DFT results

r2SCAN gives LaScSi in I4/mmm a site magnetic moment (max.) of 0.25 μ_B, a μ_0M of 0.15 T, an unsigned degree of spin polarisation at E_F of 60 % and an energy change from FM to the most stable non-FM ordering of 6 meV per magnetic atom.
r2SCAN predicts that Gd3YO6 in Ia-3 has a site magnetic moment (max.) of 6.85 μ_B, a μ_0M of 0.00 T and an energy change from FM to the most stable non-FM ordering of -5 meV per magnetic atom.
r2SCAN predicts that PdIrO4 in P2/m has a site magnetic moment (max.) of 0.42 μ_B, a μ_0M of 0.00 T, an unsigned degree of spin polarisation at E_F of 0.00 % and an energy change from FM to the most stable non-FM ordering of -31 meV per magnetic atom.
In the lab, MnFeB2 (alloy, Pnma) shows a saturation moment per atom of 0.6816 μB (magnetometry). r2SCAN gives MnFeB2 in Pmc2_1 a site magnetic moment (max.) of 2.45 μ_B, a μ_0M of 1.53 T, an unsigned degree of spin polarisation at E_F of 11 % and an energy change from FM to the most stable non-FM ordering of 56 meV per magnetic atom.
r2SCAN gives NbZn6 in Fm-3m a site magnetic moment (max.) of 0.69 μ_B, a μ_0M of 0.13 T, an unsigned degree of spin polarisation at E_F of 73 % and an energy change from FM to the most stable non-FM ordering of 65.3 meV per magnetic atom.
r2SCAN predicts that RuIr3O8 in Immm has a site magnetic moment (max.) of 0.49 μ_B, a μ_0M of 0.05 T, an unsigned degree of spin polarisation at E_F of 9 % and an energy change from FM to the most stable non-FM ordering of 9 meV per magnetic atom.
In experiments on Fe2TeO6 (P42/mnm), the ordered moment is 4.35 μB (for Fe, roughly, at 3 K, by neutron diffraction, on a polycrystal). r2SCAN+U gives iron tellurate (Fe2TeO6) in Pbcn a site magnetic moment (max.) of 3.99 μ_B, a μ_0M of 0.00 T and an energy change from FM to the most stable non-FM ordering of -90.8 meV per magnetic atom.
r2SCAN predicts that MnCo2Ga4 in R-3m has a site magnetic moment (max.) of 3.29 μ_B, a μ_0M of 0.00 T, an unsigned degree of spin polarisation at E_F of 0.00 % and an energy change from FM to the most stable non-FM ordering of -22 meV per magnetic atom.
HSE06 predicts that SnVO4 in P2/c has a site magnetic moment (max.) of 0.78 μ_B, a μ_0M of 0.00 T and an energy change from FM to the most stable non-FM ordering of -30 meV per magnetic atom.
r2SCAN gives MnCo2Al4 in I4/mmm a site magnetic moment (max.) of 3.00 μ_B, a μ_0M of 0.17 T, an unsigned degree of spin polarisation at E_F of 35 % and an energy change from FM to the most stable non-FM ordering of 10 meV per magnetic atom.
r2SCAN+U gives Cu2CoSiO5 in C2/m a site magnetic moment (max.) of 2.60 μ_B, a μ_0M of 0.00 T and an energy change from FM to the most stable non-FM ordering of -10 meV per magnetic atom.
r2SCAN predicts that CuNbO3F in P-1 has a site magnetic moment (max.) of 0.70 μ_B, a μ_0M of 0.00 T and an energy change from FM to the most stable non-FM ordering of -7 meV per magnetic atom.